We ran PET-OMAD-S (machine-learned potential) on GaInN2 (space group P-4m2) and found that its bulk modulus is 152 GPa.

We ran GGA-PBEsol on CdZnTe2 (space group P3m1) and found that its bulk modulus is 45 GPa.

We ran PET-OMAD-S (machine-learned potential) on chalcopyrite AgInS2 and found that its bulk modulus is 61 GPa. Experiment gives it a bulk modulus of 54.1 GPa (chalcopyrite).

When TiWMoNi (space group F-43m) is calculated with EAM (force field), the bulk modulus is 190 GPa.

We ran PET-OMAD-S (machine-learned potential) on AlB2-type NbB2 and found that its bulk modulus is 253 GPa.

We ran GGA-PBEsol on reidite (ZrSiO4) (space group I41/a) and found that its bulk modulus is 244 GPa. In the lab, ZrSiO4 (zircon, I41/amd) shows a bulk modulus of 233.3 GPa (293 K, resonant ultrasound spectroscopy).

When AlSb (space group F-43m) is calculated with GGA-PBEsol, the bulk modulus is 54 GPa. Experimentally, it has a bulk modulus of 59.2 GPa (298 K, adiabatic).

We ran GGA-PBEsol on elpasolite K2NaInF6 and found that its bulk modulus is 43 GPa.